compound, space group, case, functional, remark, calculated band gap [eV], observed
ordered In0.5Al0.5N, "Pna21, no. 33", -, r2SCAN+rVV10, -, 2.04, "In0.5Al0.5N (alloy, wurtzite, P63mc): optical gap = 2.56 eV (film, sputtered on sapphire, degenerate n-type 10^20-10^21 cm-3, Burstein-Moss shifted)"
BaSrZrSnO6, "P4/nmm, no. 129", -, HSE06 hybrid DFT, -, 4.23, -
Cs2TeO4, "Pnma, no. 62", -, HSE06 hybrid DFT, -, 4.98, -
AgZn2AlO4, "I-42m, no. 121", -, r2SCAN meta-GGA, -, 0.77, -
β-SiB3, -, -, HSE06 hybrid DFT, -, 2.16, band gap = 2.0 eV (diffuse reflectance)
SrLaGa3O7, "Cmm2, no. 35", -, HSE06 hybrid DFT, -, 5.04, -
CaGa2O4, "Pna21, no. 33", -, HSE06 hybrid DFT, -, 4.87, -
BaMoSiO6, "Fddd, no. 70", -, HSE06 hybrid DFT, -, 4.37, -
BaSm2Te4, "Pnma, no. 62", -, r2SCAN+rVV10, 4f levels left out, 1.03, -
Y10CoAl3, "P63/mmc, no. 194", -, r2SCAN+rVV10, -, 0.00, -
Al31Ge16SbTe16, "P2, no. 3", -, HSEsol, -, 0.84, -
langasite-type Ca3Ga3TaSi2O14, -, -, HSE06 hybrid DFT, -, 5.86, -
Ag16Hg7TiSi8O32, "P1, no. 1", -, HSE06 hybrid DFT, -, 1.50, -
HfBr2F2, "P4/mmm, no. 123", -, HSE06+D3, -, 3.83, -
AgMg2GaS4, "I-42m, no. 121", -, an optimally tuned hybrid with spin-orbit coupling, -, 4.04, -
Ti2Sn3O10, "Cmm2, no. 35", -, HSE06 hybrid DFT, -, 3.61, -
MgBeTe2, "I-42d, no. 122", start: r²SCAN, GW (G₀W₀@r2SCAN), -, 3.53, -
MgB7, Imma, -, HSE06 hybrid DFT, -, 2.16, "band gap = 1.9 eV (single crystal, UV-vis spectroscopy)"
Sr11GeV24O72, "Pm, no. 6", -, HSE06 hybrid DFT, -, 2.81, -
ordered Ba2Sn0.875Ge0.125S4, "P1, no. 1", -, DD-r2SCANH with spin-orbit coupling, -, 3.68, -
GdZrSb, I4/mmm, -, r2SCAN meta-GGA, -, 0.00, -
Bi2GeTe4, R3m, -, HSE06 hybrid DFT, -, 0.57, "Bi2GeTe4 (alloy, R-3m): band gap = 0.18 eV (10 K, photon-energy-dependent ARPES)"
K2Cu2ZrTe4, "Fmm2, no. 42", -, r2SCAN+rVV10, -, 0.91, -
PrBi2O4Br, "P4/mmm, no. 123", -, HSE06 hybrid DFT, 4f levels left out, 2.10, -